Q: What does HSE06 give for InZnAgMn [P4mm] (-2.25% uniaxial strain along [110]) (remark: doubtful: it relaxed to a cell whose proportions differ from the given one's by over 8%)?
A: The D(E) averaged from about 0.2 eV below to about 0.2 eV above E_F is 0.281 states/eV per atom, the near-E_F spin polarization is -15.53 %, the maximum spin magnetic moment on a single atom is 4.274 Bohr magnetons, the E_strained − E_unstrained is 2.308 meV per atom and the uniaxial stress σ (positive in tension) is -1.839 GPa.

Q: What does PET-OMat-S (machine-learned potential) give for NiLaGe [I41md]?
A: The average volume per atom is 21.2 Å³ per atom.

Q: What does r2SCAN give for hcp Cd (at 6 GPa) (remark: doubtful: the k-mesh, or the interpolation on it, may be too coarse)?
A: The min. optical phonon freq. at Γ (imag. as negative) is 59.18 cm⁻¹, the ρ_ab (phonon-limited, 300 K) is 8.145 μΩ·cm, the ρ_c (phonon-limited, 300 K) is 4.749 μΩ·cm, the total EPC strength λ is 0.383 and the electronic mean free path ℓ at room temperature is 17.84 nm.
Experiment gives Cd (P63/mmc) at ambient pressure an electron–phonon coupling constant of 0.4. Experiment gives Cd (hexagonal, P63/mmc) at ambient pressure a resistivity of 6.54 μΩ cm (single crystal, in the basal plane, 273 K) and a resistivity of 7.79 μΩ cm (single crystal, along c, 273 K).

Q: What does SOGGA11 give for L10 NiMn?
A: The E_f is -0.05 eV per atom.

Q: What does r2SCAN give for CoSnO2 [P63/mmc] (on the lattice of CrSnO2)?
A: The min. optical phonon freq. at Γ (imag. as negative) is 44.10 cm⁻¹.

Q: What does BLYP give for Sr3PN [Cm]?
A: The calculated VBM–CBM gap is 0.63 eV.

Q: What does HSE06 give for Ni2Ru4NbTa [I4/mmm] (remark: without LO-TO splitting)?
A: The highest optical phonon frequency at Γ is 264 cm⁻¹.

Task: estimate the r2SCAN result for Au2InSn7 [P1].
Answer: average volume per atom 25.3 Å³ per atom

Q: What does LDA give for AlLa3C [Pm-3m] (on the lattice of La3AlO)?
A: The D(E) averaged from about 0.2 eV below to about 0.2 eV above E_F is 0.814 states/eV per atom.

Task: estimate the OFR2 result for rock-salt CaTe [Fm-3m] (+4.5% biaxial strain in the (110) plane).
Answer: average volume per atom 33.2 Å³ per atom
When unstrained CaTe (Fm-3m) is measured, the volume is 31.93 Å³/atom (diffraction).

Task: estimate the r2SCAN+D3(BJ) result for Zr2IClBr4 [Pm].
Answer: a-axis lattice constant 6.771 Å, length of lattice vector b 6.274 Å, lattice parameter c 6.870 Å, crystal density 4.268 g/cm³, avg. NN distance r_NN 2.674 Å and lattice parameter β (conventional cell) 117.6 °

Task: estimate the r2SCAN result for ordered FrBr0.75I0.25 [Cmmm].
Answer: E_f -1.98 eV per atom